Calculated properties

According to PBE+D3(BJ), CaCd2P2 [P-3m1] has an E_f of -0.6 eV per atom.
At the PBE level, Li₃AgBe₄P₄ [I4mm] shows a D_calc of 2.953 g/cm³, an average distance from each atom to its closest neighbor of 2.353 Å, an a of 5.136 Å, a unit-cell parameter c of 12.30 Å, an average nearest-neighbor distance around Li (CN = 9) of 2.767 Å and an average nearest-neighbor distance around Ag (CN = 9) of 2.846 Å.
At the r2SCAN level, NbWS4 [P-6m2] shows an electronic density of states near the Fermi level (within about 0.4 eV) of 0.348 states/eV per atom.
At the PBEsol level, In₃Al₂P₄Sb [Cm] shows a hole effective mass m_h* harmonically averaged over directions of 0.321 mₑ, a Hill-averaged shear modulus G_H of 33.56 GPa, a Hill Young's modulus E_H of 86.23 GPa, a Poisson's ratio (Voigt–Reuss–Hill average) of 0.285 and an estimated Vickers hardness (empirical correlation) of 5.068 GPa.
According to r2SCAN, S-site As (As(S)) (site 1 of 3) in Cd₄ZnS₃Se₂ [Cm] (substituted fraction x = 1/9) has an a of 7.183 Å, a b lattice parameter of 4.150 Å, a unit-cell parameter c of 17.44 Å, a doped-site bond distance d_avg, averaged over the 4 nearest neighbours of 2.586 Å and a per-atom volume change ΔV/V_0 of 0.681 %.
According to WC, a (110)-oriented body-centered cubic V surface (film 12.7 angstroms in thickness) has an electronic density of states near the Fermi level (within about 0.2 eV) of 1.700 states/eV per atom.
According to PBE, Co-site Cu (Cu(Co)) in half-Heusler MnCoSb [F4̄3m] (substituted fraction x = 1/8) has a substitution energy E_sub of 0.4 eV.
At the PBE0@PBE level, a (010)-oriented Si₂GeN₄ surface [P2₁/m] (film 4.4 angstroms in thickness) shows a conduction band minimum below the vacuum level of 4.4 eV.
At the LDA level, IrPtSi₂ [Pmn2₁] shows an atomic volume of 14 Å^3/atom.
At the PBE0@PBE level, a neutral O vacancy (V(O)) (next to 1 Ga and 3 In) in InGaZnO₄ [R3m] (calculated in a cell of 28 atoms) shows a computed max. energy gap near E_F of 1.651 eV and a computed energy gap between occupied and unoccupied states of 1.466 eV. Experimentally, undoped InGaZnO4 (R-3m) has a band gap of 3.27 eV (powder, optical gap).
At the PBEsol level, a neutral Si vacancy (V(Si)) (site 7 of 8) in HfTi₇Si₈ [Pm] (calculated in a cell of 32 atoms) shows an electronic density of states near the Fermi level (within about 0.4 eV) of 0.523 states/eV per atom.
At the PBE level, a (112̄0)-oriented InAlPAs surface [R3m] (film 8.1 angstroms in thickness) shows a VBM depth below vacuum of 5.3 eV.
According to HSE06@PBE, a 2D slab of WSSe [R3m] (2-layer-thick film) has a computed band gap of 1.6 eV. When WSSe (R3m) is measured, the optical gap is 1.77 eV (film, 1 layer, 295 K, micro-photoluminescence peak).
At the LDA level, a 2D slab of Mo₂S₃Se [Pm] (number of layers: 1) (remark: doubtful) shows a VBM depth below vacuum of 5.6 eV.
According to LDA, a (001)-oriented TiGeSi surface [C2/c] (film 10.7 angstroms in thickness) has a surface energy of 2.0 J/m^2.
According to AM05, Cd substituting for Li in LiAg3O2 [Ibam] (1 in 4) has a computed max. energy gap near E_F of 0.348 eV and a computed energy gap between occupied and unoccupied states of 0.000 eV.
At the SevenNet-0 (machine-learned potential) level, La₃Y₃Nb₂O₁₄ [Pm] shows a B_0 of 105 GPa.
According to WC, a (100)-oriented Co₂NiSi₆ surface [Immm] (film 7.5 angstroms in thickness) has an electronic density of states near the Fermi level (within about 0.2 eV) of 0.520 states/eV per atom.
According to r2SCAN, Sr4TeS3 [Pm-3m] has an E_f of -2.3 eV per atom.
At the PBE level, a neutral As vacancy (V(As)) (site 6 of 8) in GaAlAs₂ [Cm] (calculated in a cell of 32 atoms) shows a computed max. energy gap near E_F of 0.243 eV and a computed energy gap between occupied and unoccupied states of 0.000 eV.
At the LDA level, a (110)-oriented zincblende ZnS surface (film 7.7 angstroms in thickness) shows a computed minimum direct band gap of 2.229 eV. In the lab, bulk ZnS (β, F-43m) shows a band gap of 3.6 eV (0 K).
At the HSE06@PBE level, a (112̄0)-oriented wurtzite AlP surface [P6₃mc] (film 9.7 angstroms in thickness) shows a VBM depth below vacuum of 6.3 eV.
At the GFN1-xTB (tight binding) level, B₄PN₃ [Pm3̄m] shows an electronic density of states near the Fermi level (within about 0.4 eV) of 0.307 states/eV per atom, a Hill-averaged shear modulus G_H of 174.7 GPa, a Hill Young's modulus E_H of 432.0 GPa and a max. Γ phonon freq. (computed cell) of 901.6 1/cm.
According to r2SCAN, the (11-20) surface of BeCdHgSe3 [P3m1] (6.1 Å film) has a conduction band minimum below the vacuum level of 4.1 eV.
According to PBEsol, Y substituting for Mg (site 2 of 3) in Mg3Zn5O8 [Pm] (1 in 6) has a substitution energy E_sub of -0.7 eV.
According to PBEsol, N-site C (C(N)) in GaAl₃N₄ [P4̄3m] (doped with 25% carbon) has an a of 4.469 Å, a doped-site bond distance d_avg, averaged over the 4 nearest neighbours of 1.963 Å and a per-atom volume change ΔV/V_0 of 4.285 %.
At the PBE+D3 level, a (112̄0)-oriented InGa₂SbAs₂ surface [P3m1] (film 4.3 angstroms in thickness) shows a VBM depth below vacuum of 5.1 eV.
At the HSE06 level, a (110)-oriented AlAs surface (film 10.1 angstroms in thickness) shows a VBM depth below vacuum of 5.8 eV. Experiment gives AlAs (F-43m) an ionisation energy of 6 eV.
According to r2SCAN, Sb substituting for As in Ga2AsBi [R3m] (1 in 13) has an electronic density of states near the Fermi level (within about 0.4 eV) of 0.079 states/eV per atom.
At the SevenNet-l3i5 (machine-learned potential) level, GaAlAsSb [Pm] shows a B_0 of 52 GPa.
According to PBEsol, SrPbHfTiO₆ [Pmm2] has a hole effective mass m_h* harmonically averaged over directions of 0.539 mₑ and a max. Γ phonon freq. (computed cell) of 799.8 1/cm.
According to PBE+D3(BJ), a 2D slab of HfSTe [P3m1] (number of layers: 1) has an electronic density of states near the Fermi level (within about 0.2 eV) of 0.221 states/eV per atom.